According to PBEsol, cubic VC (strained +1.12% in shear between [110] and [001]) has a density of states N(E) averaged over approximately E_F ± 0.2 eV of 0.543 states/eV per atom, a Fermi-surface average of v_F of 4.814 10⁵ m/s, a strain energy E_s of 0.653 meV per atom and a tangential stress of 2.189 GPa. At the LDA level, tetragonal TiZrSi (space group I4/mmm) ((001) biaxial strain, ε = -1.2%) shows a density of states N(E) averaged over approximately E_F ± 0.2 eV of 0.769 states/eV per atom, a strain energy E_s of 4.715 meV per atom and a ⟨σ_∥⟩ (tension positive) of -3.854 GPa. According to HSE06, rhombohedral IrTa3Zr2 (space group R-3m) has a density of states N(E) averaged over approximately E_F ± 0.2 eV of 0.263 states/eV per atom. According to HSE06, tetragonal ordered CuGa0.5Al1.5 (space group P-4m2) has a density of states N(E) averaged over approximately E_F ± 0.2 eV of 0.246 states/eV per atom. According to LDA, tetragonal Ag2SrP4 (space group I4/mmm) (at the lattice parameters of SrPd2P4) has a density of states N(E) averaged over approximately E_F ± 0.2 eV of 0.375 states/eV per atom. According to LDA, hexagonal Rh3Au (space group P-6m2) (at the lattice parameters of IrRh3) has a density of states N(E) averaged over approximately E_F ± 0.2 eV of 1.540 states/eV per atom and a Fermi-surface average of v_F of 3.094 10⁵ m/s. According to HISS, tetragonal Zn6CuHf (space group P4/mmm) has a density of states N(E) averaged over approximately E_F ± 0.2 eV of 0.242 states/eV per atom. According to r²SCAN, VW2Mo5 (space group I4/mmm) has a density of states N(E) averaged over approximately E_F ± 0.2 eV of 0.469 states/eV per atom. According to optB86b-vdW, rhombohedral GaCdPdBa (space group R3m) (+2% [0001] uniaxial strain, lateral dimensions fixed) has a density of states N(E) averaged over approximately E_F ± 0.2 eV of 0.644 states/eV per atom and a Fermi-surface average of v_F of 4.658 10⁵ m/s. According to r²SCAN, orthorhombic PtSi (-2% uniaxial deformation along [001]) has a density of states N(E) averaged over approximately E_F ± 0.2 eV of 0.216 states/eV per atom, a strain energy E_s of 4.111 meV per atom and a tension-positive uniaxial stress of -4.430 GPa. At the PBEsol+SOC level, tetragonal CuFe2MnN (space group P4/mmm) shows a density of states N(E) averaged over approximately E_F ± 0.2 eV of 0.978 states/eV per atom, a maximum atom-resolved spin moment of 3.096 μB and a maximum on-site orbital magnetic moment (absolute value) of 0.046 μB. According to r2SCAN+SOC, WRu3 (space group P4/mmm) has a density of states N(E) averaged over approximately E_F ± 0.2 eV of 0.914 states/eV per atom. At the HSE06 level, tetragonal MgAuCaSi2 (space group I-4m2) shows a density of states N(E) averaged over approximately E_F ± 0.2 eV of 0.165 states/eV per atom, a Hill shear modulus of 48.18 GPa, a Hill-averaged Young's modulus of 119.7 GPa, an elastic stiffness coefficient c11 of 129.2 GPa, an elastic stiffness coefficient c12 of 44.53 GPa and an elastic stiffness coefficient c13 of 48.31 GPa. At the HSE06 level, hexagonal AgBaGe (space group P-6m2) shows a density of states N(E) averaged over approximately E_F ± 0.2 eV of 0.675 states/eV per atom and a Fermi-surface average of v_F of 4.226 10⁵ m/s. At the r2SCAN+SOC level, TiVCSi (space group Pmm2) shows a density of states N(E) averaged over approximately E_F ± 0.2 eV of 0.594 states/eV per atom. According to r²SCAN, orthorhombic TaC (space group Cmcm) has a density of states N(E) averaged over approximately E_F ± 0.2 eV of 0.253 states/eV per atom, a Fermi-surface average of v_F of 7.642 10⁵ m/s, a polarization-averaged intraband plasma energy of 5.683 eV and a ⟨ρλ⟩ (orientational average) of 12.11 10⁻¹⁶ Ω m². In experiments on TaC (Fm-3m), the plasma energy is 7.9 eV (fit to optical phase data). At the HSE06 level, hexagonal ZnNb4C2S (space group P-6m2) shows a density of states N(E) averaged over approximately E_F ± 0.2 eV of 0.385 states/eV per atom. According to PBEsol, hexagonal TaGe2 (space group P6_422) (at the lattice parameters of TaSi2) (remark: doubtful) has a density of states N(E) averaged over approximately E_F ± 0.2 eV of 0.350 states/eV per atom. According to HSE06, tetragonal SnZn2AuCa (space group I4mm) has a density of states N(E) averaged over approximately E_F ± 0.2 eV of 0.358 states/eV per atom. At the HSE06 level, TiPdAuIn (space group F-43m) (on the lattice of TiPdCuIn) shows a density of states N(E) averaged over approximately E_F ± 0.2 eV of 0.384 states/eV per atom and a Fermi-surface average of v_F of 5.953 10⁵ m/s. According to PBEsol, rhombohedral PdFe7 (space group R-3m) has a density of states N(E) averaged over approximately E_F ± 0.2 eV of 0.953 states/eV per atom, a spin polarization near the Fermi level of -22.71 %, a Hill shear modulus of 81.53 GPa, a Hill-averaged Young's modulus of 211.7 GPa, an elastic stiffness coefficient c11 of 292.6 GPa and an elastic stiffness coefficient c12 of 116.4 GPa. According to vdW-DF-cx, tetragonal IrTaNb2 (space group P4_2/mmc) has a density of states N(E) averaged over approximately E_F ± 0.2 eV of 0.624 states/eV per atom. At the PBEsol+SOC level, tetragonal FeNb5 (space group P4/mmm) ((001) plane strained biaxially by +1.6%, remaining dimensions unchanged) shows a density of states N(E) averaged over approximately E_F ± 0.2 eV of 1.061 states/eV per atom, a maximum atom-resolved spin moment of 1.371 μB and a maximum on-site orbital magnetic moment (absolute value) of 0.040 μB. At the PBEsol+SOC level, tetragonal Ru3NbTaTi (space group P4mm) shows a density of states N(E) averaged over approximately E_F ± 0.2 eV of 0.791 states/eV per atom.